Calculations on Ca9MnO8(AsO4)2 (R-3m) with r²SCAN+U+rVV10 yield a volume per atom of 13.6 Å³ per atom. With r²SCAN+rVV10, we obtain for InAl5Sb6 (Cm) a volume per atom of 30.5 Å³ per atom. Measurements on ScAlO3 (Pnma) find a volume of 9.30 Å³/atom (diffraction). With PBEsol, we obtain for scandium orthoaluminate (Pbcn) a volume per atom of 12.1 Å³ per atom. With r²SCAN, we obtain for Hf6CN (P-31c) a volume per atom of 17.7 Å³ per atom. Calculations on Ca2LuTaN4 (P2/c) with HSE06 yield a volume per atom of 13.1 Å³ per atom. With r²SCAN+rVV10, we obtain for K4Ba3Bi7O21 (R3) a volume per atom of 15.3 Å³ per atom. With r²SCAN, we obtain for K2NaTlZn6O8 (P1) a volume per atom of 14.3 Å³ per atom. Calculations on TaBeB (P-6m2) with r²SCAN yield a volume per atom of 9.9 Å³ per atom. With r²SCAN+rVV10, we obtain for Zn4InO5(NO3) (P2_1) a volume per atom of 12.0 Å³ per atom. With r²SCAN, we obtain for Ba2Be2TiO6 (R-3m) a volume per atom of 12.5 Å³ per atom. Calculations on Ca2Y (I4/mmm) with PBEsol yield a volume per atom of 36.7 Å³ per atom. Calculations on Tl2Ca2O5 (Cmc2_1) with r²SCAN yield a volume per atom of 14.1 Å³ per atom. With r²SCAN+U, we obtain for Ca2AlVO6 (P2_1/c) a volume per atom of 10.3 Å³ per atom. Experiment gives Li2O2 (P63/mmc) a volume of 8.37 Å³/atom (diffraction). Calculations on dilithium peroxide (Pbca) with r²SCAN yield a volume per atom of 8.7 Å³ per atom. Calculations on Gd3ScO6 (P21/c) with r²SCAN yield a volume per atom of 13.7 Å³ per atom. Calculations on MnCu7 (I4/mmm) with r²SCAN yield a volume per atom of 11.9 Å³ per atom. Calculations on Ge3As4 (Pnma) with HSE06 yield a volume per atom of 29.9 Å³ per atom. Calculations on half-Heusler ScPdSb with optB86b-vdW yield a volume per atom of 21.1 Å³ per atom. Calculations on ScGaTeO6 (P42nm) with r²SCAN yield a volume per atom of 11.1 Å³ per atom. With r²SCAN, we obtain for CrTc2C2 (P63/mmc) a volume per atom of 10.1 Å³ per atom. With r²SCAN, we obtain for Sc3AgO (Pm-3m) a volume per atom of 16.9 Å³ per atom. Calculations on WNiB (Cmcm) with PBEsol yield a volume per atom of 10.3 Å³ per atom. Calculations on Y3SnSe2 (C2/c) with r²SCAN yield a volume per atom of 26.2 Å³ per atom. With r²SCAN, we obtain for ScAl5N5 (P3m1) a volume per atom of 11.4 Å³ per atom.